According to r2SCAN+rVV10, Nd2CoNiSi2 (P-4m2) has a V/N of 19 Å^3/atom.
According to r²SCAN, ErMg8 (P3m1) has a V/N of 24 Å^3/atom.
At the r²SCAN level, InHf3N5 (Cmcm) shows a V/N of 12 Å^3/atom.
At the r²SCAN level, Zr5Cd4PbB8 (P-6m2) shows a V/N of 15 Å^3/atom.
At the r²SCAN level, KMo6S12 (P-1) shows a V/N of 24 Å^3/atom.
According to r²SCAN, CoCuAl2 (Fm-3m) has a V/N of 12 Å^3/atom.
At the r2SCAN+rVV10 level, Tl2Al(BO3)3 (C2/c) shows a V/N of 10 Å^3/atom.
According to r²SCAN, RbScO2 (Pna21) has a V/N of 19 Å^3/atom. As measured, RbScO2 (P63/mmc) has a volume of 14.63 Å³/atom (diffraction).
At the r2SCAN+rVV10 level, Ca3SbO (Pm-3m) shows a V/N of 22 Å^3/atom.
According to r²SCAN, KTlTiO3 (P21/m) has a V/N of 17 Å^3/atom.
At the r²SCAN level, Sc3Ni7B2 (P63/mmc) shows a V/N of 12 Å^3/atom.
At the r²SCAN level, CsPd4Te2 (Cmmm) shows a V/N of 25 Å^3/atom.
At the r2SCAN+rVV10 level, Rb3Ho2I9 (P63/m) shows a V/N of 57 Å^3/atom.
At the r2SCAN+rVV10 level, Se2O5 (P21/c) shows a V/N of 15 Å^3/atom. As measured, it has a volume of 15.85 Å³/atom (diffraction).
According to r²SCAN, Y2CuAl3 (P63/mmc) has a V/N of 19 Å^3/atom.
According to r²SCAN, HfTi3GeSi7 (P-1) has a V/N of 15 Å^3/atom.